{"compound": "LuRuH", "space_group": "P4/mmm", "method": "r²SCAN+rVV10", "volume per atom [Å^3/atom]": 13.1}
{"compound": "Ga₂S₃", "space_group": "C2/m", "system": "spin polarization neglected", "method": "r²SCAN+rVV10", "volume per atom [Å^3/atom]": 23.0, "experiment": "Ga2S3 (Cc): volume = 21.34 Å³/atom (294 K, diffraction)"}
{"compound": "LaPt₂Si", "space_group": "Cmcm", "method": "r2SCAN meta-GGA", "volume per atom [Å^3/atom]": 20.0}
{"compound": "Lu₃Si₄H₂", "space_group": "P6̄2m", "method": "r2SCAN meta-GGA", "volume per atom [Å^3/atom]": 16.2}